DFT results

Crystal; Symmetry; System; Method; Result; lab value
HfS; I41md; (100) surface, 11.8 Å film; HSE; theoretical minimum direct energy gap 0.328 eV; -
Ba2Zr3O8; C2/m; (1 1 0) surface, 17.2 Å film; HSEsol; theoretical minimum direct energy gap 5.312 eV; -
In3Al2P4Sb; R3m; (11-20) surface, 4.1 Å film; r²SCAN; theoretical minimum direct energy gap 2.260 eV; -
ZrPbO4; I41/a; (1 1 0) surface, 5.5 Å film; r²SCAN+rVV10; theoretical minimum direct energy gap 0.879 eV; -
Pb5SSe2Te2; Imm2; (0 1 0) surface, 9.3 Å film; HSE; theoretical minimum direct energy gap 1.166 eV; -
Tl2Cu2SnSe4; Fmm2; (110) surface, 4.0 Å film; HSE; theoretical minimum direct energy gap 1.796 eV; -
Rh2O3 (rhodium sesquioxide); Pbcn; (1 0 0) surface, 10.8 Å film; rev-vdW-DF2; theoretical minimum direct energy gap 0.534 eV; bulk Rh2O3 (III, Pbca): band gap 1.2 eV
ordered Mg0.5Cd0.5S; Cm; (0 1 0) surface, 10.2 Å film; TASK; theoretical minimum direct energy gap 4.011 eV; -
Sr2Sc2O5; C2/m; (0 1 0) surface, 8.2 Å film; HSE; theoretical minimum direct energy gap 4.254 eV; -
KCN; Cc; -; HSE; theoretical minimum direct energy gap 7.224 eV; -
Cs3AgF4; Immm; (100) surface, 8.1 Å film; HSE; theoretical minimum direct energy gap 3.522 eV; -
AgZn2GaO4; I-42m; (1 0 0) surface, 7.2 Å film; r²SCAN; theoretical minimum direct energy gap 1.266 eV; -
CsBr2; I4/mmm; (1 1 0) surface, 3.4 Å film; HSE; theoretical minimum direct energy gap 3.440 eV; -
ZrO2 (zirconium dioxide); C2/m; (0 1 0) surface, 16.3 Å film; HISS+SOC; theoretical minimum direct energy gap 6.205 eV; bulk ZrO2 (monoclinic, P21/c): smallest direct gap 5.3 eV (electron energy loss spectroscopy)
PtGeTe; P213; -; EV93; theoretical minimum direct energy gap 0.646 eV; -
HgGeSe; Pmn21; (100) surface, 11.6 Å film; HSE; theoretical minimum direct energy gap 0.743 eV; -
InSiS3; P-31m; two-dimensional (2D) nanosheet, 2 layers; HSE12s; theoretical minimum direct energy gap 2.951 eV; -
Mo2SeTe3; Cm; -; HISS; "theoretical minimum direct energy gap 1.457 eV; directionally averaged hole effective mass (harmonic mean) 1.117 m_e"; -
2H-SnS2; P-3m1; -; HSE06@PBE; theoretical minimum direct energy gap 2.728 eV; smallest direct gap 2.88 eV (CdI2 type, single crystal, forbidden direct transitions, optical absorption)
Ba2CaUO6; P21/c; (0 1 0) surface, 6.1 Å film; HSEsol; theoretical minimum direct energy gap 3.461 eV; -
AcOCl (actinium oxychloride); P4/nmm; (1 0 0) surface, 10.5 Å film; HSE; theoretical minimum direct energy gap 5.137 eV; -
CdHg3S2Te2; R3m; (11-20) surface, 6.6 Å film; HSE; theoretical minimum direct energy gap 1.660 eV; -
GaAlNSb; Cc; -; HSE; theoretical minimum direct energy gap 1.552 eV; -
CdInPSe; R3m; (11-20) surface, 10.5 Å film; HSE; theoretical minimum direct energy gap 1.908 eV; -